Simulation summary

- rhombohedral indium tin antimonide (InSnSb2) (R-3m): HISS calculated band gap 0.0 eV
- tetragonal intermetallic LaMg2Cu2 (I4/mmm): LDA formation energy -0.1 eV per atom
- β-gallium nitride, -2.4% (001) biaxial strain: GFN1-xTB (tight binding) volume 13 Å³ per atom; vs experiment: unstrained GaN (P63mc): volume 11.52 Å³/atom (diffraction)
- tetragonal intermetallic TiRh2Zn (P4/mmm): PBEsol formation energy -0.7 eV per atom
- rhombohedral zinc lanthanum vanadium oxide (ZnLa2VO6) (R-3): PBEsol volume 12 Å³ per atom
- monoclinic zirconium molybdenum sulfide (ZrMoS4) (Pm): HSE06+D3(BJ) (remark: without LO-TO splitting) highest zone-center phonon 418 cm⁻¹
- trigonal tantalum molybdenum gallium carbide (Ta3MoGa2C2) (P3m1): LDA density of states within about 0.2 eV of the Fermi level 0.424 states/eV per atom
- orthorhombic intermetallic Ti2Zn3Ga (Pmm2), fixed Zr2Zn3Ga cell: r²SCAN density of states within about 0.2 eV of the Fermi level 0.649 states/eV per atom, Drude plasma energy (mean over directions) 3.110 eV, resistivity times mean free path, ρλ (mean over directions) 16.62 10⁻¹⁶ Ω m²
- trigonal calcium osmium oxide (Ca2OsO6) (P-3): r²SCAN (remark: doubtful: two programs disagree under PBEsol) mean electronic relative permittivity 7.108, long-wavelength refractive index (mean over directions) 2.666
- ScTaGa (P4/nmm): SevenNet-l3i5 (machine-learned potential) lowest optical phonon at the zone centre (negative if imaginary) 78.83 cm⁻¹
- cubic Mg6GeO8 (Fm-3m), at p = 6 GPa: PBEsol (remark: without LO-TO splitting) highest zone-center phonon 615 cm⁻¹
- 2H-WSe2 (P63/mmc), -3% uniaxial strain along [11-20]: r2SCAN+D3(BJ) lowest optical phonon at the zone centre (negative if imaginary) 22.31 cm⁻¹, mean lattice thermal conductivity at 300 K 41.46 W/(m K), lattice thermal conductivity across the c axis at 300 K 60.92 W/(m K), lattice thermal conductivity along the c axis at 300 K 2.546 W/(m K), mean lattice thermal conductivity at 300 K with a single isotope of each element 45.06 W/(m K); vs experiment: unstrained WSe2 (P63/mmc): thermal conductivity 40 W/(m K) (in the basal plane, 295 K, time-domain thermoreflectance), thermal conductivity 2.2 W/(m K) (along c, 295 K, time-domain thermoreflectance)
- cubic lithium magnesium platinum antimonide (LiMgPtSb) (F-43m): r²SCAN formation energy -0.7 eV per atom
- trigonal TiCrSi3C5 (P3m1), (0001) plane strained biaxially by +1%, remaining dimensions unchanged: r²SCAN mean distance to the nearest neighbour 1.920 Å, shortest distance from Ti to its first shell of neighbours 1.996 Å, longest distance from Ti to its first shell of neighbours 2.098 Å
- tetragonal Sr2SH2 (I4/mmm): PBEsol shear modulus (Hill average) 23.73 GPa, Young's modulus (Hill average) 61.03 GPa, elastic constant C11 112.4 GPa, elastic constant C12 11.95 GPa, elastic constant C13 22.01 GPa
- TiHf2CN2 (I4mm): r²SCAN resistivity times mean free path, ρλ (along c) 14.54 10⁻¹⁶ Ω m²
- hexagonal calcium indium copper phosphide (Ca2InCuP2) (P-6m2): PBEsol (remark: without LO-TO splitting) highest zone-center phonon 354 cm⁻¹
- cubic ordered Zr0.75Ti0.25O2 (P-43m), (001) plane strained biaxially by +1.6%, remaining dimensions unchanged: PBEsol energy relative to the unstrained cell 8.752 meV/atom, mean in-plane stress, positive in tension 7.823 GPa
- monoclinic lutetium niobium selenide (LuNbSe4) (C2/c): HSE06 volume 24 Å³ per atom
- tetragonal calcium thioaluminate (CaAl2S4) (I422), fixed SrAl2S4 cell: mTASK calculated smallest direct gap 5.700 eV; vs experiment: unstrained CaAl2S4 (Fddd): band gap 4.83 eV (single crystal, 13 K, optical absorption)
- RbNaOsO4 (I-4): optPBE-vdW lowest optical phonon at the zone centre (negative if imaginary) 85.51 cm⁻¹
- monoclinic Pb5MgSSe5 (P2/m), +1.5% (001) biaxial strain: r²SCAN (remark: without LO-TO splitting) highest zone-center phonon 204 cm⁻¹
- cubic cobalt distannide (CoSn2) (Fm-3m), +1% (001) biaxial strain: MACE-MPA-0 (machine-learned potential) (remark: without LO-TO splitting) highest zone-center phonon 182 cm⁻¹
- TiMn2O6 (P-31m): LDA (VWN) (remark: not the ground state) magnetic moment 0.7 μB per atom
- tetragonal sodium gallium fluoride (Na2GaF5) (P4/mmm): HISS electron effective mass 0.59 electron masses
- Rb2NaAgTiTe4 (C222): LDA formation energy -0.8 eV per atom
- orthorhombic ordered MgTe0.25S0.5Se0.25 (Pmm2): PBEsol transverse speed of sound in a polycrystal 2.272 km/s, elastic Debye temperature 257.7 K
- Y2Ge2O7 (C2/m), -1% biaxial strain in the (001) plane: PBEsol energy relative to the unstrained cell 1.693 meV/atom, mean in-plane stress, positive in tension -1.786 GPa
- tetragonal intermetallic MnTlAl2 (I4/mmm): PBEsol (remark: not the ground state) lowest optical phonon at the zone centre (negative if imaginary) 70.80 cm⁻¹
- frankdicksonite (barium fluoride), CaF2-type starting structure: LAK (remark: doubtful: it includes the strain energy of another functional's geometry) formation energy -4.3 eV per atom; vs experiment: formation enthalpy -1200 kJ/mol, or -4.146 eV/atom (298 K)
- monoclinic Ba5Sb2P2 (Cc): PBEsol (remark: doubtful) electron effective mass 1.07 electron masses
- ScInN2 (R-3m): PBEsol calculated smallest direct gap 2.520 eV